beryllium oxide (BeO) (P4<sub>2</sub>/mnm, No. 136), under uniaxial strain of -1% in the [001] direction; HSE06; calculated smallest valence-to-conduction band gap at the same k-point 9.189 eV [observed: unstrained BeO (wurtzite, P63mc): band gap = 10.6 eV]
Ag2HgGeTe4 (I-42m); r²SCAN; average volume per atom 32.3 Å^3/atom
Sn<sub>2</sub>Cd<sub>2</sub>S<sub>3</sub>Se (Cm, No. 8); PBEsol; lowest zone-centre optic mode frequency (negative when imaginary) 40.84 cm^-1; ⟨ε<sub>∞</sub>⟩ 12.51; zero-frequency electronic refractive index (directional average) 3.537
Ni<sub>3</sub>Ti<sub>2</sub> (C2/m, No. 12); HSE06; average DOS within approximately ±0.4 eV of the Fermi level 0.564 states/eV per atom
AlB<sub>2</sub>P<sub>2</sub>Sb (P3m1, No. 156); PBEsol; Debye temperature derived from elastic moduli 564.4 K
GaNb<sub>3</sub>C<sub>2</sub> (P6<sub>3</sub>/mmc, No. 194); SOGGA11; average DOS within approximately ±0.4 eV of the Fermi level 0.348 states/eV per atom
gamma''-NbNi3 (I4/mmm), +1% uniaxial strain along [110], other dimensions held; PBEsol (remark: without LO-TO splitting); highest-frequency Γ mode without LO–TO splitting 245 cm^-1
Be<sub>4</sub>Na<sub>4</sub>AsP<sub>3</sub> (Imm2, No. 44); PET-MAD-S 1.6+D3(BJ) (machine-learned potential); average volume per atom 16.8 Å^3/atom
cadmium tin arsenide (CdSnAs<sub>2</sub>) (P-4m2, No. 115); r²SCAN; a-axis lattice constant 4.276 Å; c 6.203 Å; density 5.577 g/cm^3; mean nearest-neighbour (NN) spacing 2.639 Å [observed: CdSnAs2 (chalcopyrite, I-42d): density = 5.72 g/cm³]
SnHfS<sub>2</sub>Se<sub>2</sub> (Cm, No. 8); rVV10; average volume per atom 25.2 Å^3/atom
Cd<sub>4</sub>Hg<sub>2</sub>S<sub>3</sub>Se<sub>3</sub> (P3m1, No. 156); r²SCAN; average volume per atom 27.3 Å^3/atom
platinum digermanide (PtGe<sub>2</sub>) (Pnnm, No. 58); PBEsol; formation energy per atom -0.38 eV/atom
Sc2AlN3 (C2/m); HSE06; calculated band gap 1.39 eV
GaAl3BP5 (R3m); HSE06; calculated smallest valence-to-conduction band gap at the same k-point 1.660 eV; directional harmonic mean hole mass ⟨1/m<sub>h</sub>*⟩⁻¹ 0.336 m₀
zinc indium selenide (ZnIn<sub>2</sub>Se<sub>4</sub>) (R3m, No. 160), with the lattice vectors of ZnIn<sub>2</sub>S<sub>4</sub>; HSEsol; calculated smallest valence-to-conduction band gap at the same k-point 1.210 eV [observed: unstrained ZnIn2Se4 (alloy, I-42m): smallest direct gap = 1.82 eV]
Bi<sub>3</sub>Ga<sub>4</sub>As (R3m, No. 160); r²SCAN; density 6.865 g/cm^3; mean nearest-neighbour (NN) spacing 2.635 Å; a-axis lattice constant 4.376 Å; c 42.92 Å; average Bi-site bond length (4 nearest neighbors) 2.717 Å
Mo<sub>2</sub>Si (I4/mcm, No. 140), under +5.4% shear between [100] and [001]; HSE06 (remark: without LO-TO splitting); highest-frequency Γ mode without LO–TO splitting 482 cm^-1
B11 AgTi, under uniaxial strain of +0.8% in the [110] direction; BEEF-vdW; average volume per atom 17.8 Å^3/atom [observed: unstrained AgTi (P4/mmm): volume = 17.17 Å³/atom (diffraction)]
SnSrC (P4/nmm, No. 129); optB88-vdW; formation energy per atom 0.27 eV/atom
ZnNb<sub>2</sub>Sc (P4/mmm, No. 123); optB88-vdW; average DOS within approximately ±0.2 eV of the Fermi level 1.109 states/eV per atom
IrCrTa<sub>2</sub> (P4/mmm, No. 123), under an applied pressure of 8 GPa; PBEsol; lowest zone-centre optic mode frequency (negative when imaginary) 114.5 cm^-1
ZrNi2P2 (I4/mmm); PBEsol; lowest zone-centre optic mode frequency (negative when imaginary) 158.5 cm^-1
NbRh (P4/mmm), +1.6% biaxial strain in the (100) plane; r²SCAN (remark: without LO-TO splitting); highest-frequency Γ mode without LO–TO splitting 205 cm^-1
CuAu-ordered copper aluminum diselenide, under uniaxial strain of -1.6% in the [110] direction; r2SCAN+D3(BJ) (remark: without LO-TO splitting); highest-frequency Γ mode without LO–TO splitting 380 cm^-1
Zn<sub>3</sub>HgPb<sub>2</sub>O<sub>6</sub> (P3m1, No. 156); MS2 (remark: doubtful: it includes the strain energy of another functional's geometry); formation energy per atom -1.00 eV/atom
GaZr<sub>2</sub>Sb<sub>3</sub> (P-4m2, No. 115); HISS; calculated band gap 0.00 eV
TiWS<sub>2</sub>Se<sub>2</sub> (R3m, No. 160), with the lattice vectors of WSnS<sub>2</sub>Se<sub>2</sub>; HSE06; average DOS within approximately ±0.2 eV of the Fermi level 0.236 states/eV per atom
Hf<sub>3</sub>La (P-6m2, No. 187); vdW-DF2; average volume per atom 26.7 Å^3/atom
SnAu<sub>4</sub>Pd (C2/m, No. 12); BEEF-vdW; average volume per atom 19.0 Å^3/atom
InGaPSb (Pmm2), +1% biaxial strain in the (100) plane; r²SCAN; strain energy 1.946 meV atom⁻¹; ⟨σ<sub>∥</sub>⟩ (tension positive) 1.215 GPa
In<sub>6</sub>NP<sub>4</sub>As (P3m1, No. 156); r²SCAN; a-axis lattice constant 4.098 Å; c 20.15 Å; density 5.110 g/cm^3; mean nearest-neighbour (NN) spacing 2.468 Å; d<sub>min</sub>(In–first shell) 2.173 Å; maximum first-shell bond length around indium 2.640 Å
Ti4CuAgAl6 (C2/m); r²SCAN (remark: without LO-TO splitting); highest-frequency Γ mode without LO–TO splitting 370 cm^-1